Calculated properties

| Crystal | Space group | System | Method | Remark | Result | observed |
|---|---|---|---|---|---|---|
| TiSi | F-43m | - | LDA | - | formation energy 0.70 eV per atom | TiSi (orthorhombic, Pnma): formation enthalpy -39.2 kcal/mol |
| LaYAl2O6 | P4/mmm | +2.25% shear strain between [110] and [001] | HSE06@PBE | - | calculated band gap E_g 4.84 eV | - |
| sphalerite ZnSe | - | +3% isotropic strain within the (111) plane | Stillinger-Weber (force field) | - | average volume per atom 23.6 Å³ per atom | unstrained ZnSe (F-43m): volume 22.76 Å³/atom (diffraction) |
| Zr2GeSiO8 | Cmm2 | - | rigid-ion Morse (force field) | - | average volume per atom 10.8 Å³ per atom | - |
| LiAgF4 | P2_1/c | - | PBEsol | doubtful | average electron effective mass 3.41 m_e | - |
| Cd2NbC2 | Imm2 | - | PBEsol | - | mass density 6.104 g cm⁻³; average distance from each atom to its closest neighbor 2.181 angstrom; cell parameter a 3.175 angstrom; lattice parameter b 8.576 angstrom; lattice constant c 6.828 angstrom; average of the 4 shortest interatomic distances from the Nb site 2.126 angstrom | - |
| WO3 | P-42_1m | - | HSE06@PBE | - | calculated band gap E_g 2.79 eV | WO3 (P21/c): band gap 2.76 eV |
| SnPtSe4 | P-3m1 | +0.75% biaxial strain in the (0001) plane | rVV10 | - | average volume per atom 24.3 Å³ per atom | - |
| WMoSe4 | P-6m2 | +2.25% isotropic strain within the (0001) plane | PET-OMAD-S+D3(BJ) (machine-learned potential) | - | lowest Γ-point phonon frequency excluding acoustic modes (imaginary reported as negative) 31.31 cm⁻¹ | - |
| IrAl2 | P4/mmm | - | RPBE | - | lowest Γ-point phonon frequency excluding acoustic modes (imaginary reported as negative) 179.7 cm⁻¹ | - |
| MnCo | Amm2 | - | vdW-DF-C09 | - | average volume per atom 10.1 Å³ per atom | - |
| Zr3GeO8 | P2/m | in the Sn3GeO8 lattice | PBE | - | G_H 97.13 GPa; Hill-averaged Young's modulus 255.1 GPa; VRH Poisson's ratio 0.313; polycrystalline longitudinal elastic wave velocity v_l 8.033 km s⁻¹; aggregate shear-wave velocity V_S 4.188 km s⁻¹ | - |